Computed values

We ran G₀W₀@PBE on Cu2S4SnTl2 (Ibam, no. 72) (r2SCAN-optimized structure) and found that its calculated Eg is 1.12 eV. Measurements on Cu2S4SnTl2 (Ibam) find a band gap of 1.4 eV (powder).
When Y5Au2 (C2/c) is calculated with r²SCAN, the EFG tensor eigenvalue Vzz for Au is 19.2 ×10²¹ V/m², the ηQ(Au) is 0.81, the size of the Au NMR quadrupolar coupling CQ is 254 MHz and the highest ν_NQR(Au) is 140 MHz.